* trigonal TiZr$_{2}$Ba$_{3}$O$_{9}$ in P$\bar{3}$m1: r2SCAN+D3(BJ) calculated widest band gap in the vicinity of the Fermi level 3.027 eV, calculated energy gap between occupied and unoccupied states 3.027 eV
* GdNbO4 in C2/c: DD-RSH-CAM calculated widest band gap in the vicinity of the Fermi level 6.080 eV, calculated energy gap between occupied and unoccupied states 6.080 eV, largest on-site spin moment 6.988 μ_B [experimental value: optical gap = 4.93 eV (from a fit that allows for excitons, at an unstated temperature, by diffuse reflectance, on a powder)]
* Sr3CaO4 in Cmmm, Cd substituting for Ca, 1 in 4: r2SCAN calculated widest band gap in the vicinity of the Fermi level 3.655 eV, calculated energy gap between occupied and unoccupied states 3.655 eV
* trigonal Ga$_{3}$In$_{5}$TeSe$_{7}$ in P3m1, substitutional mercury impurity at the indium site (site 5 of 5), 1-in-15 replacement: HSE06+D3(BJ) (remark: doubtful) calculated widest band gap in the vicinity of the Fermi level 0.872 eV
* trigonal Al$_{6}$P$_{2}$AsSb$_{3}$ in P3m1: HSE06 calculated widest band gap in the vicinity of the Fermi level 0.860 eV, calculated energy gap between occupied and unoccupied states 0.860 eV
* orthorhombic ZrIBr$_{2}$ in Amm2, substitutional tellurium impurity at the bromine site (site 1 of 3), 1-in-16 replacement: HSE06+D3(BJ) (remark: doubtful) calculated widest band gap in the vicinity of the Fermi level 0.205 eV
* rhombohedral Pb$_{3}$MgS$_{3}$Se in R3m, substitutional arsenic impurity at the selenium site, 1-in-4 replacement: r2SCAN+rVV10 calculated widest band gap in the vicinity of the Fermi level 0.237 eV, calculated energy gap between occupied and unoccupied states 0.000 eV
* cotunnite hafnia in Pnma, substitutional copper impurity at the hafnium site, 1-in-16 replacement: r2SCAN (remark: doubtful) calculated widest band gap in the vicinity of the Fermi level 2.854 eV, calculated energy gap between occupied and unoccupied states 0.251 eV [experimental value: undoped HfO2 (phase not stated): band gap = 5.68 eV]
* SnI2O6F2, P substituting for O (site 1 of 3) in a sheet, 1 in 18: HISS calculated widest band gap in the vicinity of the Fermi level 3.383 eV, calculated energy gap between occupied and unoccupied states 3.383 eV, net spin magnetic moment per cell 1 μ_B, largest on-site spin moment 0.577 μ_B
* Cd2Zn2SeTe3 in Pm: r2SCANh calculated widest band gap in the vicinity of the Fermi level 1.780 eV, calculated energy gap between occupied and unoccupied states 1.780 eV
* spinel nickel germanate, substitutional lead impurity at the germanium site, 1-in-4 replacement: HSE06 calculated widest band gap in the vicinity of the Fermi level 2.220 eV, calculated energy gap between occupied and unoccupied states 2.220 eV, net spin magnetic moment per cell 16 μ_B, largest on-site spin moment 1.732 μ_B
* Cd2HgZnTe4 in Pmm2, Se substituting for Te (next to 2 Cd, 1 Hg and 1 Zn), 1 in 16: PBEsol calculated widest band gap in the vicinity of the Fermi level 0.270 eV, calculated energy gap between occupied and unoccupied states 0.270 eV
* monoclinic GaLiAs$_{2}$O$_{7}$ in C2: r2SCAN+D4 calculated widest band gap in the vicinity of the Fermi level 3.844 eV, calculated energy gap between occupied and unoccupied states 3.844 eV
* triclinic antimony sulfide in P$\bar{1}$, substitutional selenium impurity at the sulfur site (site 1 of 6), 1-in-24 replacement: r2SCAN+rVV10 calculated widest band gap in the vicinity of the Fermi level 2.050 eV, calculated energy gap between occupied and unoccupied states 2.050 eV [experimental value: undoped Sb2S3 (orthorhombic): band gap = 1.7 eV (0 K, approximate)]
* monoclinic TiHfGe$_{2}$O$_{8}$ in Pm, substitutional sulfur impurity at the oxygen site (site 1 of 8), 12.5% S doping: HSE06 calculated widest band gap in the vicinity of the Fermi level 1.821 eV, calculated energy gap between occupied and unoccupied states 1.821 eV
* orthorhombic selenium in P2$_{1}$2$_{1}$2$_{1}$, neutral lithium interstitial, calculated in a cell of 32 atoms: vdW-DF-cx (remark: doubtful) calculated widest band gap in the vicinity of the Fermi level 0.408 eV [experimental value: undoped Se (gray, helical chains, P3121): band gap = 1.84 eV]
* rhombohedral AgK$_{2}$Cs$_{3}$Sb$_{2}$ in R$\bar{3}$m: B3LYP calculated widest band gap in the vicinity of the Fermi level 1.770 eV, calculated energy gap between occupied and unoccupied states 1.770 eV
* alpha-PbO2-type manganese(II) fluoride, neutral manganese vacancy, calculated in a cell of 24 atoms: r2SCAN (remark: doubtful) calculated widest band gap in the vicinity of the Fermi level 1.630 eV [experimental value: undoped MnF2 (rutile, P42/mnm): band gap = 9.0 eV]
* triclinic Ge$_{2}$Si in P1: r2SCAN calculated widest band gap in the vicinity of the Fermi level 0.443 eV, calculated energy gap between occupied and unoccupied states 0.443 eV
* wolframite-type scandium niobate, substitutional antimony impurity at the niobium site, 1-in-4 replacement: r2SCAN+SOC calculated widest band gap in the vicinity of the Fermi level 3.945 eV, calculated energy gap between occupied and unoccupied states 3.945 eV [experimental value: undoped ScNbO4 (monoclinic wolframite-type, P2/c): band gap = 4.8 eV (powder, UV-vis diffuse reflectance)]
* rhombohedral Li$_{2}$KSb in R3m: r2SCAN calculated widest band gap in the vicinity of the Fermi level 0.787 eV, calculated energy gap between occupied and unoccupied states 0.787 eV
* rhombohedral gallium(II) sulfide in R$\bar{3}$m, substitutional zinc impurity at the sulfur site, 1-in-14 replacement: r2SCAN+rVV10 calculated widest band gap in the vicinity of the Fermi level 0.480 eV, calculated energy gap between occupied and unoccupied states 0.000 eV [experimental value: GaS (3-layer polytype, R-3m): band gap = 2.55 eV (film, room-temperature photoluminescence)]
* monoclinic CuNaRbAs in P2$_{1}$/m, neutral xenon interstitial, calculated in a cell of 32 atoms: DD-r2SCANH calculated widest band gap in the vicinity of the Fermi level 1.706 eV, calculated energy gap between occupied and unoccupied states 1.706 eV
* tetragonal InScYN$_{3}$ in P4/nmm, neutral yttrium vacancy, calculated in a cell of 48 atoms: HSE06 calculated widest band gap in the vicinity of the Fermi level 1.439 eV, calculated energy gap between occupied and unoccupied states 0.000 eV
* cubic Cs$_{4}$HF$_{3}$ in Pm$\bar{3}$m: LDA calculated widest band gap in the vicinity of the Fermi level 2.408 eV, calculated energy gap between occupied and unoccupied states 2.408 eV
* hexagonal CdCaPH in P6$_{3}$mc, substitutional scandium impurity at the calcium site, 1-in-8 replacement: PBEsol calculated widest band gap in the vicinity of the Fermi level 0.827 eV, calculated energy gap between occupied and unoccupied states 0.000 eV
* Rb2SeCl6 in Fm-3m: LDA calculated widest band gap in the vicinity of the Fermi level 2.387 eV, calculated energy gap between occupied and unoccupied states 2.387 eV
* monoclinic Pb$_{4}$Mg$_{4}$S$_{7}$Se in C2/m, substitutional lithium impurity at the magnesium site (next to 5 S and 1 Se), 1-in-8 replacement: TASK calculated widest band gap in the vicinity of the Fermi level 1.554 eV, calculated energy gap between occupied and unoccupied states 0.000 eV
* triclinic BiBaBS$_{4}$ in P$\bar{1}$, substitutional zinc impurity at the boron site, 1-in-6 replacement: LDA calculated widest band gap in the vicinity of the Fermi level 1.601 eV, calculated energy gap between occupied and unoccupied states 0.000 eV [experimental value: undoped BiBaBS4 (C2/m): band gap = 2.34 eV (experimental value quoted from Geng et al.)]
* RbGaSbH in P3m1, neutral Ga-on-Sb antisite, 36-atom cell: HSE06 calculated widest band gap in the vicinity of the Fermi level 0.976 eV, calculated energy gap between occupied and unoccupied states 0.976 eV
* Hf4SSeTe6 in Pm, no. 6, neutral vacant hafnium site (Va(Hf)) (site 4 of 4), 24-atom cell: B1WC (remark: doubtful) calculated widest band gap in the vicinity of the Fermi level 0.691 eV, calculated energy gap between occupied and unoccupied states 0.691 eV
* monoclinic ZrTl$_{2}$Br$_{6}$ in C2/m, substitutional zinc impurity at the thallium site, 1-in-8 replacement: PBEsol calculated widest band gap in the vicinity of the Fermi level 2.210 eV, calculated energy gap between occupied and unoccupied states 0.123 eV